{"formula": "Ba6Pt2NBr3", "sg": "C2/m", "xc": "r2SCAN+rVV10", "colour CIELAB (L*)": 52, "colour CIELAB (a*)": 0.00, "colour CIELAB (b*)": -3, "colour CIELAB (C*)": 3}
{"formula": "SnAuTe", "sg": "#198", "xc": "r2SCAN+rVV10", "volume [Å³/atom]": 25.8}
{"formula": "ScAu5", "sg": "Cmmm", "xc": "r²SCAN", "theoretical band gap with spin-orbit coupling [eV]": 0.00}
{"formula": "TaPa2Na3N6", "sg": "#12", "xc": "HSE06", "theoretical least direct gap [eV]": 2.75, "theoretical band gap with spin-orbit coupling [eV]": 2.41, "theoretical least direct gap with spin-orbit coupling [eV]": 2.67}
{"formula": "AuMnAgO4", "sg": "#74", "xc": "r2SCAN+U", "volume [Å³/atom]": 12.6}
{"formula": "SnGa4Se7", "sg": "#31", "xc": "r2SCAN+rVV10", "volume [Å³/atom]": 26.4, "experiment": "SnGa4Se7 (Pc): volume 26.25 Å³/atom (293 K, diffraction)"}
{"formula": "LaPd7Cu5", "sg": "Imm2", "xc": "r²SCAN", "elastic constant (C11) [GPa]": 215, "elastic constant (C12) [GPa]": 114, "elastic constant (C13) [GPa]": 113, "elastic constant (C22) [GPa]": 229, "elastic constant (C23) [GPa]": 111, "elastic constant (C33) [GPa]": 244}
{"formula": "Zn5Cu2Ba", "sg": "#71", "xc": "r²SCAN", "elastic constant (C44) [GPa]": 17.5, "elastic constant (C55) [GPa]": 14.3, "elastic constant (C66) [GPa]": 27.6}
{"formula": "AlRu4Sc5", "sg": "#123", "xc": "r²SCAN", "wavelength (dip in reflectance) [nm]": 690, "reflectance (dip in reflectance) [%]": 39}
{"formula": "MoInMgF6", "sg": "#163", "xc": "r2SCAN+U", "other spins edge below the valence band top [eV]": 0.42, "other spins edge above the conduction band bottom [eV]": 0.17}
{"formula": "Ni2VP3", "sg": "#26", "xc": "r²SCAN", "reflectance (450 nm) [%]": 46, "reflectance (550 nm) [%]": 48, "reflectance (633 nm) [%]": 49, "reflectance (650 nm) [%]": 49}
{"formula": "Na2LiTiF6", "sg": "P21/c", "xc": "r2SCAN+U", "volume [Å³/atom]": 11.4}